Simulation summary

Ge2Sb2Se5 in P-3m1, trigonal, ordered, space group P-3m1, 29% unlike pairs by rev-vdW-DF2 (remark: doubtful: the gap is so narrow that the bands may be crossed or inverted) => theoretical electronic band gap 0.0 eV
C5H5Br2N in Pca21, at 3 GPa by HSE06+D3(BJ) => theoretical electronic band gap 3.3 eV
Cs2AlGaC4O12 in P-1, triclinic by HSE06 hybrid DFT => theoretical electronic band gap 6.1 eV
ZnAsP in R3m, rhombohedral by HSE06 hybrid DFT => theoretical electronic band gap 0.0 eV
Nb2Cu in P63/mmc, at 10 GPa by DFT-LDA => theoretical electronic band gap 0.0 eV
Ag3In2 in Fddd by r2SCAN meta-GGA => theoretical electronic band gap 0.0 eV
C2H6N10S2 in P-1 by PBEsol+D3 => theoretical electronic band gap 1.9 eV
Sr2FeO3H in Immm, orthorhombic by rVV10+U => theoretical electronic band gap 0.0 eV
MgSnBi2 in P4/mmm, on the lattice of CdSnBi2 by HSE06 hybrid DFT => theoretical electronic band gap 0.0 eV
CoFe7B4 in Amm2, orthorhombic, at p = 9 GPa by PBEsol+DMFT => theoretical electronic band gap 0.0 eV
Cu4AlInS6 in Cm, monoclinic, ε_[001] = +1%, uniaxial by HLE17 => theoretical electronic band gap 0.0 eV
InGaCl6 in C2, monoclinic by RS-DDH => theoretical electronic band gap 6.3 eV
Zn3CuS4 in P-43m, +1% uniaxial strain along [111] by HSE06 hybrid DFT => theoretical electronic band gap 0.0 eV
Sb2Se2S in R3m, rhombohedral by sX-LDA => theoretical electronic band gap 0.4 eV [observed: Sb2Se2S (alloy, Pnma): band gap 1.25 eV (nanostructure, optical absorption)]
La2Sn2O7 pyrochlore, ε_[110] = -3%, uniaxial by GW (G₀W₀@r2SCAN) => theoretical electronic band gap 4.7 eV [observed: unstrained La2Sn2O7 (cubic, Fd-3m): optical gap 3.93 eV (hydrothermal powder, 13 nm crystallites, from absorption edge, UV-vis diffuse reflectance)]
Ca2Zn2GeSn in P-6m2, hexagonal by HSE06 hybrid DFT => theoretical electronic band gap 0.0 eV
full-Heusler TiCo2Ga by DFT-LDA => theoretical electronic band gap 0.0 eV
Co3PO8 in R-3m, at 20 GPa by revTPSS => theoretical electronic band gap 0.0 eV
RaAs2O6 in P-31m, trigonal, uniaxial strain ∥ [1-100]: +2.4%, transverse dimensions constant by HSE06 hybrid DFT => theoretical electronic band gap 4.9 eV
C2N2 in Pbca, orthorhombic by HSE06+D3 => theoretical electronic band gap 6.3 eV
Ti2S3 in R-3, rhombohedral, ε_[11-20] = -1.5%, uniaxial by r2SCAN+D3(BJ)-ATM => theoretical electronic band gap 0.0 eV
2H-NbSe2 in P63/mmc, hexagonal, ε_[1-100] = +4.5%, uniaxial by rVV10 => theoretical electronic band gap 0.0 eV [observed: unstrained NbSe2 (P63/mmc): band gap 0 eV (a metal, no gap)]
CrWTiHf2N5 in Imm2, orthorhombic by BEEF-vdW => theoretical electronic band gap 0.0 eV
TiMo3 in Fm-3m, at 5 GPa by PBEsol+DMFT => theoretical electronic band gap 0.0 eV
Hg2Cd4S3Se3 in P3m1, trigonal, +1.6% equibiaxial strain in (0001) by evGW0@r2SCAN => theoretical electronic band gap 0.8 eV
C5H6N2O5 in P-1, triclinic, at p = 6 GPa by evGW0@r2SCAN => theoretical electronic band gap 4.8 eV
HfSnPtSe6 in P3m1 by HSE03 => theoretical electronic band gap 0.5 eV
Mg3SnSe2Te2 in R3m, rhombohedral, -1.2% equibiaxial strain in (11-20) by AM05 => theoretical electronic band gap 0.3 eV
HfZr2S5Te in P1, triclinic, +1% equibiaxial strain in (001) by LC-ωPBE => theoretical electronic band gap 6.0 eV
PbSiO3 in Pmmn, orthorhombic, in the unit cell of PbCO3 by HSE06 hybrid DFT => theoretical electronic band gap 4.6 eV
C5H4N2O2 in P21/m, -1% uniaxial strain along [010] by SCAN+rVV10 => theoretical electronic band gap 3.2 eV
HfPt6Al in Amm2, orthorhombic by DFT (PBEsol) => theoretical electronic band gap 0.0 eV